Simulation summary

NbV2 [Fd-3m] / r²SCAN / mean atomic volume 15.1 Å³ per atom
Mg4ScAg3 [Im-3m] / SCAN (remark: doubtful: it includes the strain energy of another functional's geometry) / ΔHf -0.11 eV atom⁻¹
TiCuGa2 [C2/m] / PET-OMat-S (machine-learned potential) / mean atomic volume 14.6 Å³ per atom
Nb2RuNiSn2 [I-42d] / GGA-PBEsol / elastic tensor component C33 267.9 GPa / elastic tensor component C44 68.54 GPa / νH 0.311 / polycrystalline longitudinal elastic wave velocity vl 5.461 km/s / transverse sound velocity vt of the polycrystalline aggregate 2.860 km/s / ΘD (elastic) 361.0 K
Al3BP4 [Amm2] / r²SCAN / lowest zone-center optical phonon frequency (negative if imaginary) 111.4 1/cm / directionally averaged lattice thermal conductivity κL at 300 K 38.76 W/(m K) / direction-averaged lattice contribution to the thermal conductivity at 300 K with every element isotopically pure 38.88 W/(m K)
Pt3STe5 [R3] / rVV10 / electronic density of states near the Fermi level (within about 0.4 eV) 0.399 states/eV per atom / modulus of rigidity (Hill average) 27.81 GPa / VRH Young's modulus 70.83 GPa / elastic tensor component C11 138.7 GPa / elastic tensor component C12 47.67 GPa / elastic tensor component C13 33.30 GPa
MgAg2Te2 [P-3m1] / PET-OMAD-S (machine-learned potential) / modulus of rigidity (Hill average) 19.73 GPa / VRH Young's modulus 52.79 GPa / elastic tensor component C11 74.75 GPa / elastic tensor component C12 46.74 GPa / elastic tensor component C13 39.13 GPa / elastic tensor component C33 88.43 GPa
Cs2GeF2Cl4 [I4/mmm], at 4 GPa / HISS / calculated Eg (direct) 4.765 eV
HgZnTe2 [R3m] / r²SCAN / ΔHf -0.36 eV atom⁻¹
zincblende MgS / PET-MAD-S 1.6 (machine-learned potential) / mean atomic volume 22.7 Å³ per atom; vs experimental value: MgS (Fm-3m): volume 17.61 Å³/atom (diffraction)
Pt2AgSn [Fm-3m] / HSE (remark: without LO-TO splitting) / top zone-centre optical mode 160 1/cm
La2YAlO6 [R-3] / r²SCAN (remark: without LO-TO splitting) / top zone-centre optical mode 692 1/cm